DFT results

Formula, Symmetry, Case, measured, Method, Remark, Result
LuNiBC, P4/nmm, -, -, PBEsol, -, crystallographic density Dx 9.574 g/cc; nearest-neighbor distance averaged over all atoms 1.842 Å; unit-cell edge length a 3.452 Å; unit-cell edge length c 7.465 Å; mean distance d_avg of the 5 nearest atoms from the Lu site 2.418 Å
Sr2MoWO8, I-4, -, -, LDA, doubtful, harmonic mean of the directional hole effective masses 2.259 mₑ
collapsed tetragonal calcium iron arsenide, -, -, -, LDA, -, mean atomic volume 15 Å3/atom
layered perovskite distrontium titanate, -, -, -, PBEsol, doubtful, effective mass of electrons 0.59 mₑ
Sr2NCl, R-3m, -, -, vdW-DF2, -, softest optical mode frequency at q = 0 (negative if unstable) 104.3 1/cm
WP (tungsten monophosphide), P-6m2, -, "WP (B31, Pnma): band gap 0 eV (a metal, no gap)", PBEsol, -, calculated Eg 0.0 eV
antifluorite dilithium telluride, -, -, -, PBEsol, -, effective mass of electrons 0.34 mₑ
ScInAlN3, P3m1, +1% [0001] uniaxial strain, -, HSE03, -, calculated Eg 2.6 eV
Cs2TeI6, Fm-3m, at 1 GPa, -, PBEsol, -, mean atomic volume 41 Å3/atom
hcp lutecium, -, -, -, AM05, -, softest optical mode frequency at q = 0 (negative if unstable) 71.32 1/cm
BeZn2S3, P3m1, +3% (10-10) biaxial strain, -, PBEsol, -, harmonic mean of the directional hole effective masses 0.440 mₑ; strain energy 14.43 meV atom⁻¹; direction-averaged in-plane stress σip (positive for tension) 4.396 GPa
CuAu-ordered GaAlN2, -, "+1% biaxial strain in (001), no Poisson relaxation", -, r2SCAN+rVV10, -, calculated Eg 3.2 eV
hexagonal close-packed titanium, -, -0.8% (0001) biaxial strain, unstrained Ti (P63/mmc): volume 17.66 Å³/atom (diffraction), GFN1-xTB (tight binding), -, mean atomic volume 18 Å3/atom
Hf3TiC4, Pm-3m, -, -, PBEsol, -, longitudinal acoustic velocity (polycrystalline average) 6.706 km s⁻¹; polycrystalline shear wave velocity 4.084 km s⁻¹; elastic Debye temperature θD 591.5 K
Ta3TiC4, Cmmm, -, -, SevenNet-l3i5 (machine-learned potential), -, mean atomic volume 11 Å3/atom
Zn2STe, R3m, -1.5% uniaxial strain along [0001], -, PBEsol, -, mean atomic volume 23 Å3/atom
InGaAl2P4, I-42m, -, -, PBEsol, -, mean atomic volume 21 Å3/atom
GaBAs2, R3m, +1.6% (0001) biaxial strain, -, PBEsol, -, polycrystalline shear wave velocity 3.443 km s⁻¹; elastic Debye temperature θD 428.5 K
bcc elemental lithium, -, -0.8% (001) biaxial strain, "unstrained Li (bcc, Im-3m): band gap 0 eV (a metal, no gap)", WC, -, calculated Eg 0.0 eV
c-boron monoarsenide, -, +4.5% [111] uniaxial strain, "unstrained BAs (cubic, F-43m): bulk modulus 142 GPa (single crystal)", PBEsol, -, B0 119 GPa
NbW2, I4/mmm, -, -, SCAN, -, electronic density of states near the Fermi level (within about 0.2 eV) 0.382 states/eV per atom; ⟨vF⟩ 8.361 10⁵ m/s
CdZnTe2, P-4m2, -, -, GW (G0W0 from PBEsol), -, calculated lowest direct band-gap energy E_dir 1.594 eV
MgCaO2, R-3m, -, -, LDA+U, without LO-TO splitting, highest Γ-point phonon frequency 528 1/cm
rock-salt scandium monosulphide, Fm-3m, -, -, AM05, -, elastic constant C44 34.44 GPa; Hill-averaged Poisson ratio 0.273; longitudinal acoustic velocity (polycrystalline average) 7.048 km s⁻¹; polycrystalline shear wave velocity 3.936 km s⁻¹; elastic Debye temperature θD 507.0 K
Ir3Rh, P-6m2, -, -, LDA, -, electronic density of states near the Fermi level (within about 0.2 eV) 1.294 states/eV per atom
SrAs2O6, P-31m, -, -, PBE, -, mean atomic volume 13 Å3/atom
Ir2GeSi, Fm-3m, -, -, r2SCAN+D3(BJ), doubtful, net spin moment 0.3 Bohr magnetons per atom
Sr3Ag, Pm-3m, -, -, PBE, doubtful: the cell and its end members may not have kept one structure, mixing energy relative to Sr and Ag in the Fm-3m structure 28.91 meV atom⁻¹
LiNbO2, P63/mmc, +0.75% biaxial strain in the (0001) plane, -, PBEsol, -, "softest optical mode frequency at q = 0 (negative if unstable) 68.95 1/cm; orientation-averaged phonon thermal conductivity at room temperature 18.66 W m-1 K-1; lattice thermal conductivity perpendicular to the c axis at room temperature 25.69 W m-1 K-1; lattice contribution to the c-axis thermal conductivity at room temperature 4.591 W m-1 K-1; isotopically pure lattice thermal conductivity κ_pure at room temperature, averaged over x, y and z 18.96 W m-1 K-1"
WPtGe2, Fm-3m, -, -, PBEsol, -, crystallographic density Dx 14.60 g/cc; nearest-neighbor distance averaged over all atoms 2.685 Å; unit-cell edge length a 6.201 Å; mean distance d_avg of the 8 nearest atoms from the Pt site 2.685 Å
B1 scandium monophosphide, -, -, -, r2SCAN, -, electron-phonon coupling constant λ 0.104; electron mean free path λ (300 K) 33.38 nm
PtCuAl2, P3m1, -, -, r2SCAN, -, longitudinal acoustic velocity (polycrystalline average) 4.747 km s⁻¹; polycrystalline shear wave velocity 2.294 km s⁻¹; elastic Debye temperature θD 315.3 K